Computed values

r²SCAN+U run on YCuO2 [Pnma], no spin finished: mean atomic volume = 14.4 Å^3/atom
r2SCAN run on tetragonal VTlNa2O4 [No. 121] finished: mean atomic volume = 15.4 Å^3/atom
r2SCAN run on triclinic Nb20GdLi3O32 [No. 1] finished: crystallographic density Dx = 5.74 g/cm3, energy relative to competing phases = 108 meV/atom, crystal binding energy relative to isolated atoms = 6.60 eV per atom
r²SCAN+D4 run on trigonal Ta2ZnS6(21-30) surface [No. 162] finished: surface energy σ = 0.53 J/m²
HSE06 run on monoclinic KVO2(SO4)·3H2O [No. 4] finished: theoretical electronic band gap = 4.66 eV
r²SCAN+U run on rhombohedral MoSc3O6 [No. 148] finished: mean atomic volume = 12.1 Å^3/atom
RPBE run on monoclinic Pd9Te4(10-1) surface [No. 14] finished: work function Φ = 4.58 eV
HSE06 run on rhombohedral In2O3 (indium oxide) [No. 148] finished: E_form = -1.59 eV per atom; vs experimental value: In2O3 (Ia-3): formation enthalpy = -925.8 kJ/mol (298 K, Kubaschewski thermochemical tables)
PBEsol run on LuTi2N2 [Immm], (103) surface finished: work function Φ = 3.13 eV
r²SCAN+rVV10 run on Rb2K4Mg3Si3Te6Se6 [P-421m] finished: magnetic moment per atom = 0.00 μB/atom
r²SCAN+rVV10 run on Ba2Gd2O5 [P4mm], (102) surface finished: surface energy σ = 0.78 J/m²
r2SCAN run on triclinic LiCu4Mg5S5O20F5 [No. 2] finished: E_form = -2.00 eV per atom
r2SCAN run on NaLiBe3O4 [I41/a] finished: bulk modulus B = 146 GPa
r²SCAN+rVV10 run on GaHfSe3 [P-3m1] finished: bulk modulus B = 34 GPa
r²SCAN+rVV10 run on tetragonal Zn13K2Se14 [No. 115] finished: magnetic moment per atom = 0.00 μB/atom
r²SCAN+rVV10 run on Li2Ca(CO3)2·2H2O [P21/c], (100) surface finished: depth of the valence band maximum below the vacuum level in semilocal DFT = 6.10 eV, depth of the conduction band minimum below the vacuum level in semilocal DFT = 0.33 eV
r²SCAN+rVV10 run on monoclinic BiPb2NaSe4 [No. 12] finished: E_form = -0.76 eV per atom
r²SCAN+rVV10 run on tetragonal BeKAs [No. 129] finished: crystallographic density Dx = 3.27 g/cm3, energy relative to competing phases = 73 meV/atom, crystal binding energy relative to isolated atoms = 3.10 eV per atom
r2SCAN run on orthorhombic PtLu6Ge2Si8 [No. 25] finished: theoretical electronic band gap = 0.00 eV
r²SCAN+rVV10 run on Cs2Au [R3m] finished: mean atomic volume = 63.6 Å^3/atom
r²SCAN+rVV10, for its lowest face run on tetragonal BiLu2O2 [No. 139] finished: γs = 1.07 J/m², workfunction ϕ = 3.78 eV
r²SCAN+rVV10 run on trigonal Cd2GeI4Cl2 [No. 164] finished: magnetic moment per atom = 0.00 μB/atom
r2SCAN run on tetragonal BiSnW13Ta3 [No. 107] finished: magnetic moment per atom = 0.00 μB/atom
r2SCAN run on monoclinic Sn4InNb6Hf4C8 [No. 10] finished: mean atomic volume = 15.7 Å^3/atom